First-principles data

crystal  symmetry  case  method  remark  result  experiment
Ba$_2$SnTiO$_6$  Fm-3m  -  rSCAN  doubtful: it includes the strain energy of another functional's geometry  ΔE$_f$ -2.95 eV atom⁻¹  -
GaInBN3  P3m1  -  DFT (PBE)  -  direction-averaged hole mass m$_h$ (harmonic mean) 0.383 m_0  -
FeCoNi$_2$  Pmm2  (001) biaxial strain, ε = -1%  DFT (PBE)  -  calculated band gap 0.00 eV  -
BaSnO$_3$  R-3  -  DFT (PBEsol)  -  mean atomic volume 16.2 Å3/atom  BaSnO3 (Pm-3m): volume = 13.87 Å³/atom (diffraction)
CuInCl$_4$  Cmmm  pressurized to 6 GPa  PBE+D3  -  calculated band gap 0.24 eV  -
Mg4CuO5  R-3m  -  DFT (PBE)  -  density ρ 4.136 g cm⁻³; mean distance to the closest neighbouring atom 2.123 angstrom; a 3.016 angstrom; lattice parameter c 36.81 angstrom; ⟨d$_{NN}$⟩ (Cu site, 6-fold coordination) 2.153 angstrom  -
In$_2$SeS  P-3m1  -  PBE+D3(BJ)  -  electron effective mass 0.10 m_0  -
Ta$_2$O$_5$  Cmmm  (100) biaxial strain, ε = -1%  DFT (PBE)  -  longest O bond length in the first coordination shell 2.207 angstrom; ε$_{zz}$ (z normal to the (100) plane) 0.691 %  -
CdSc$_2$Te$_4$  I-4  -4.5% uniaxial deformation along [001], cell otherwise fixed  r2SCAN meta-GGA  -  direction-averaged hole mass m$_h$ (harmonic mean) 1.823 m_0; strain-induced change in total energy 6.927 meV per atom; longitudinal stress in uniaxial tension (+) or compression (−) -1.236 GPa  -
Cd$_2$Zn$_3$O$_5$  Immm  pressurized to 4 GPa  DFT (PBE)  -  a 3.104 angstrom; b-axis length 4.194 angstrom; lattice parameter c 18.18 angstrom; density ρ 7.030 g cm⁻³; mean distance to the closest neighbouring atom 2.074 angstrom; ⟨d$_{NN}$⟩ (Cd site, 8-fold coordination) 2.543 angstrom  -
Be$_5$Pd  F-43m  -  CHGNet 0.3.0 (machine-learned potential)  -  mean atomic volume 9.0 Å3/atom  -
alpha′-Ag$_3$In  -  -  DFT (PBEsol)  -  lowest zone-centre optic mode frequency (negative when imaginary) 97.56 cm-1  -
Ga2AlP3  P3m1  -0.5% biaxial strain in the (11-20) plane  DFT (PBE)  -  ε$_{zz}$ (z normal to the (11-20) plane) 0.273 %  -
In$_2$PAs  Cm  [100] axis strained uniaxially by -2%  DFT (PBE)  -  a 21.86 angstrom; b-axis length 4.330 angstrom; lattice parameter c 7.418 angstrom; density ρ 5.019 g cm⁻³; mean distance to the closest neighbouring atom 2.601 angstrom; shortest bond length from P to its first coordination sphere 2.568 angstrom  -
AlAsS$_4$  Cmmm  cell parameters taken from AlVS$_4$  DFT (PBE)  -  density of electronic states g(E) within roughly 0.2 eV on either side of the Fermi level 0.504 states/eV per atom  -
MgGeO$_2$  P4mm  cell parameters taken from MgSnO$_2$  DFT-LDA  -  calculated band gap 1.32 eV  -
NiY$_2$SnS$_6$  P-6m2  -  PET-OMat-S (machine-learned potential)  -  ΔE$_f$ -1.06 eV atom⁻¹  -
rock-salt TlBr  Fm-3m  -  PET-OMat-S (machine-learned potential)  -  G$_H$ 6.34 GPa; Hill-averaged Young's modulus 16.75 GPa; c$_{11}$ 34.28 GPa; c$_{12}$ 6.29 GPa; c$_{44}$ 3.49 GPa; Poisson's ratio from the Hill-averaged bulk and shear moduli 0.321  TlBr (Pm-3m): shear modulus = 8.8 GPa, Young's modulus = 24 GPa, Poisson's ratio = 0.32
Hf$_2$TiVO$_8$  P2  -  CHGNet 0.3.0 (machine-learned potential)  -  mean atomic volume 12.9 Å3/atom  -
CdZnS$_2$  P-4m2  (001) biaxial strain, ε = +2.25%  MACE-MPA-0 (machine-learned potential)  -  strain-induced change in total energy 4.403 meV per atom; mean in-plane stress σ$_∥$ (positive = tensile) 1.330 GPa  -
NaHSn$_2$O$_5$  Cm  cell parameters taken from NaHZr$_2$O$_5$  DFT (PBE)  doubtful: the gap is so narrow that the bands may be inverted  electron effective mass 0.23 m_0  -
TlGaSeTe  P4mm  pressurized to 6 GPa  DFT (PBEsol)  -  a 3.404 angstrom; lattice parameter c 7.628 angstrom; density ρ 9.031 g cm⁻³; mean distance to the closest neighbouring atom 2.943 angstrom; shortest bond length from Se to its first coordination sphere 2.731 angstrom; longest Se bond length in the first coordination shell 2.731 angstrom  -
NaCaFeF$_6$  P-31c  -  r2SCAN meta-GGA  -  total magnetic moment per atom 0.56 μB per atom  -
Mn3NiP  P4/mmm  -  DFT (PBEsol)  not the ground state  density ρ 5.903 g cm⁻³; mean distance to the closest neighbouring atom 2.243 angstrom; a 4.170 angstrom; lattice parameter c 4.117 angstrom; ⟨d$_{NN}$⟩ (P site, 6-fold coordination) 2.076 angstrom  -
InVO$_2$Se$_2$  P-6m2  -  PBE+D3(BJ)  -  ΔE$_f$ -0.87 eV atom⁻¹  -
cubic BaZrO3  Pm-3m  +1.5% biaxial strain in the (001) plane  DFT-LDA  -  calculated minimum direct band gap 3.185 eV  unstrained BaZrO3 (cubic perovskite, Pm-3m): smallest direct gap = 5.3 eV (Gamma-Gamma)
OsRu$_3$As$_8$  C2/m  -  DFT (PBEsol)  -  lowest zone-centre optic mode frequency (negative when imaginary) 87.02 cm-1  -
Ta$_5$HfC$_6$  P-3m1  -  PET-MAD-S 1.6 (machine-learned potential)  -  G$_H$ 144.5 GPa; Hill-averaged Young's modulus 364.0 GPa; c$_{11}$ 439.3 GPa; c$_{12}$ 135.8 GPa; c$_{13}$ 186.9 GPa; c$_{33}$ 369.8 GPa  -
LaLi$_6$Sc  R-3m  -  PET-OMat-S (machine-learned potential)  -  ΔE$_f$ 0.21 eV atom⁻¹  -
3C-SiC  F-43m  -  RPBE  -  mean atomic volume 10.5 Å3/atom  volume = 10.35 Å³/atom (diffraction)
Mo2VWS8  No. 187  -  HSEsol  -  total magnetic moment per atom 0.08 μB per atom  -
TiWC  P3m1  (10-10) biaxial strain, ε = +2%  DFT (PBE)  doubtful  density of electronic states g(E) within roughly 0.2 eV on either side of the Fermi level 0.296 states/eV per atom  -